DFT results

CaInVF6 (space group #149) (+2% uniaxial strain along [0001], other dimensions held) was studied in BLYP, where its computed bandgap energy equals 0.00 eV.
Within DFT-LDA, Sr2NiAuAl4 (space group #38) is found to have a density of states N(E) averaged over approximately E_F ± 0.2 eV of 0.467 states/eV per atom.
HfZr3O8 (space group #115) was studied in mBJ, where its computed minimum direct energy gap equals 5.138 eV.
CuGa2Te4 (space group #40) was studied in MACE-MPA-0 (machine-learned potential), where its polycrystalline shear wave velocity equals 1.628 km/s and its θ_D^el equals 173.2 K.
BaIn2O4 (space group #166) (+1.8% shear strain between [1-100] and [11-20]) was studied in rev-vdW-DF2, where its total energy per atom referenced to zero strain equals 0.300 meV per atom and its shear stress equals 0.299 GPa.
Sc4Ag2TlAl (space group #166) was studied in PET-OMat-S (machine-learned potential), where its min. optical phonon freq. at Γ (imag. as negative) equals 52.56 cm-1.
TiMoTaO6 (space group #163) (-1.5% uniaxial strain along [11-20]) was studied in PBEsol+DMFT, where its computed bandgap energy equals 1.71 eV.
Ti3S4SeTe (space group P3m1) (at 8 GPa) was studied in LAK, where its computed bandgap energy equals 0.00 eV.
Within evGW0@PBEsol, Sc5GaN6 (space group #12) (+3% biaxial strain in the (001) plane, other dimensions held) is found to have a computed minimum direct energy gap of 2.602 eV.
Experimentally, unstrained CdGeAs2 (I-42d) has a band gap of 0.57 eV. Within vdW-DF-C09, chalcopyrite cadmium germanium arsenide (space group #122) (-3.6% biaxial strain in the (100) plane) is found to have a computed bandgap energy of 0.00 eV.
As2O2Te (space group #139) was studied in r2SCAN meta-GGA, where its volume per atom equals 15.9 Å³/atom.
Ba2IrRuIn4 (space group #38) was studied in r2SCAN meta-GGA, where its computed bandgap energy equals 0.00 eV.
CaGeS2O8 (space group #166) was studied in DFT (PBEsol), where its harmonic mean of the directional hole effective masses equals 1.335 m_e.
NaCaLuH6 (space group #174) (+0.8% biaxial strain in the (11-20) plane) was studied in PBEsol+D3(BJ) (remark: doubtful), where its electron band mass equals 1.05 m_e.
Within DFT (PBEsol), BaLu2PdO5 (space group P4/mbm) (on the lattice of BaLa2PdO5) is found to have an onset energy of strong light absorption (abs. coeff. 10/μm) of 2.909 eV, a 589 nm reflectivity of 20.23 %, a RI at 589 nm of 2.621, an imaginary part of the refractive index at 589 nm of 0.180, a RI at 193 nm of 2.043 and an imaginary part of the refractive index at 193 nm of 1.187.
Y6AgIn5 (space group #65) was studied in DFT (PBEsol), where its density of states N(E) averaged over approximately E_F ± 0.4 eV equals 0.660 states/eV per atom.
NbWMn2 (space group #123) (P4/mmm order with 33% unlike pairs) was studied in DFT (PBEsol), where its density of states N(E) averaged over approximately E_F ± 0.4 eV equals 1.266 states/eV per atom and its energy difference ΔE with respect to the Fm-3m ordered configuration equals 6.256 meV per atom.
Within r2SCAN meta-GGA, In7GaAs4Bi4 (space group #6) (+1% uniaxial strain along [010]) is found to have a volume per atom of 32.6 Å³/atom.
Within PBEsol+SOC, Cr4AlN3 (space group #194) is found to have a net magnetization of 1.01 μB/atom.
Within GAM, Ir2ZnAl (space group #123) is found to have an energy difference ΔE with respect to the Fm-3m ordered configuration of 14.32 meV per atom.
Within MACE-MPA-0 (machine-learned potential), HfZr2CrC4 (space group #1) (P1 order) is found to have a bulk elastic modulus of 212 GPa.
Within HISS, MgTiCl6 (space group #148) is found to have a volume per atom of 22.7 Å³/atom.
Within r2SCAN meta-GGA, Ru3AlCo3 (space group #160) (-2.4% uniaxial strain along [0001]) (remark: not the ground state) is found to have a computed bandgap energy of 0.00 eV.
Within rVV10, Mn2Co3Ge (space group #164) (at 6 GPa) is found to have a net magnetization of 1.50 μB/atom.
Ca3In2O6 (space group #139) was studied in DD-PBE0, where its computed bandgap energy equals 2.89 eV.
Within mTASK, NaPbSb (space group #186) is found to have a computed minimum direct energy gap of 1.241 eV.
CuCd2GaS4 (space group #31) was studied in GW (G0W0 from r2SCAN) (remark: doubtful), where its imaginary part of the refractive index at 589 nm equals 0.262.
Ba3SrAu2O (space group #65) was studied in r2SCAN meta-GGA, where its computed bandgap energy equals 0.00 eV.
W2CrMn (space group #225) was studied in r2SCAN+SOC, where its density of states N(E) averaged over approximately E_F ± 0.2 eV equals 0.743 states/eV per atom.
In the lab, unstrained TiSi2 (Fddd) shows a band gap of 0 eV (a metal, no gap). hexagonal C40 titanium disilicide (+1.5% uniaxial strain along [1-100], other dimensions held) was studied in HSE06 hybrid DFT, where its computed bandgap energy equals 0.00 eV.
Fe5PtCoNi3 (space group P4mm) (-1.6% biaxial strain in the (001) plane) was studied in DFT (PBEsol), where its net magnetization equals 1.66 μB/atom.
Within DFT (PBEsol), Ag2CdGeS4 (space group #121) is found to have a stiffness matrix element C33 of 83.16 GPa, a stiffness matrix element C44 of 23.80 GPa, a Poisson's ratio (Voigt–Reuss–Hill average) of 0.379, a speed of sound (longitudinal, polycrystalline) of 4.286 km/s, a polycrystalline shear wave velocity of 1.892 km/s and a θ_D^el of 225.8 K.